bismuth diselenide (space group C2/m) | optB86b-vdW | atomic volume: 27.6 Å³/atom
Cu1 Pd1 (space group I4$_1$/amd) | r2SCAN | crystallographic density D$_x$: 10.59 g/cm3 | E$_{hull}$ (compound itself excluded from the hull): 23 meV/atom | cohesive energy: 4.10 eV atom⁻¹ | N(E$_F$): 0.24 per eV per atom
polar orthorhombic hafnium(IV) oxide (space group Pca2$_1$) | an optimally tuned hybrid (PBE-based, with a spin-orbit correction) | offset of the lowest direct gap above the band gap, calculated with the optimally tuned hybrid: 0.28 eV
zinc gallium oxide (space group R-3) | evGW0 from r2SCAN | lowest direct quasiparticle bandgap at the evGW₀ level: 5.25 eV
chalcostibite copper antimony disulphide | HSE06 | E$_f$: -0.31 eV atom⁻¹ [observed: formation enthalpy -126.9 kJ/mol (powder, 298 K, EMF with a Cu+ solid electrolyte)]
Co2 Cu1 Ge2 (space group Pmma), (010) facet | r2SCAN | r²SCAN adsorption energy of C: 2.828 eV | ΔE_CH$_3$* (r2SCAN): 0.34 eV | difference in adsorption energy (C minus CH$_3$) at the r2SCAN level: 2.49 eV
La2 O5 Zn2 (space group Cc) | r2SCAN | shear modulus: 47 GPa | Young's modulus of elasticity: 125 GPa
B2 ScCu (space group Pm-3m), (110) surface | RPBE | N adsorption energy (RPBE): -1.79 eV